revPBE+D3(BJ) gives 1T-SnSe2 (P-3m1) (-3% uniaxial strain along [1-100]) an average volume per atom of 24.5 Å^3/atom. In experiments on unstrained SnSe2 (P-3m1), the volume is 25.74 Å³/atom (diffraction).

WC predicts that ordered SnHf0.5Ti0.5O3 (I4mm) (remark: doubtful: it includes the strain energy of another functional's geometry) has a ΔEf of -2.40 eV per atom.

DFT (PBEsol) gives KLiTaNbO6 (R3) a direction-averaged hole mass mh (harmonic mean) of 1.527 m_e.

GFN1-xTB (tight binding) gives In8N7As (R3) (remark: doubtful: it relaxed to a cell whose proportions differ from the given one's by over 8%) an average volume per atom of 16.9 Å^3/atom.

DFT (PBE) predicts that ordered Hf0.5Zr0.5Si2 (F222) has a density of electronic states g(E) within roughly 0.2 eV on either side of the Fermi level of 0.318 states/eV per atom.

vdW-DF-cx gives IrLuKO4 (I4mm) a lowest zone-center optical phonon frequency (negative if imaginary) of -69.21 1/cm.

DFT (PBEsol) predicts that Pb2MgSe2Te (Imm2) (biaxially strained by -0.75% in the (010) plane) has a lattice parameter a of 4.180 Å, a b of 6.179 Å, a length of lattice vector c of 12.71 Å, a calculated density of 7.330 g/cm3, a mean NN distance of 2.865 Å and a smallest first-neighbour distance of lead of 2.938 Å.

DFT (PBEsol) predicts that Bi2O2Se (bismuth oxyselenide) (I4/mmm) (biaxially strained by +1.6% in the (110) plane) has an average volume per atom of 18.7 Å^3/atom. Experimentally, unstrained Bi2O2Se (I4/mmm) has a volume of 18.49 Å³/atom (diffraction).

DFT (PBE) gives Zr2HfO6 (I4/mmm) (at 6 gigapascals) (remark: doubtful) a direction-averaged hole mass mh (harmonic mean) of 0.714 m_e.

DFT (PBE) predicts that AuCuSn8 (C222) has a ΔEf of 0.02 eV per atom.

DFT (PBEsol) gives PbZrO3 (lead(II) zirconate) (I4/m) an average volume per atom of 16.9 Å^3/atom. As measured, PbZrO3 (Pbam) has a volume of 14.25 Å³/atom (300 K, diffraction).

DFT (PBEsol) gives ordered KCl0.5I0.5 (R-3m) (remark: without LO-TO splitting) a highest Γ-point phonon frequency of 145 1/cm.

PET-MAD-S 1.6 (machine-learned potential) predicts that Li4SrSe2Cl2 (P4/mmm) (remark: without LO-TO splitting) has a highest Γ-point phonon frequency of 472 1/cm.

hybrid DFT (HSE06) predicts that NaCl-type ytterbium(II) selenide (biaxially strained by +1% in the (001) plane) (remark: 4f levels left out) has a calculated min. direct gap of 3.610 eV.

rSCAN predicts that HfZr2Al2N5 (R-3m) (on the lattice of HfZr2V2N5) has a density of electronic states g(E) within roughly 0.2 eV on either side of the Fermi level of 0.231 states/eV per atom.

DFT (PBE) predicts that GeSiN2O (P2_1) (biaxially strained by +2.25% in the (100) plane) has a calculated min. direct gap of 3.266 eV.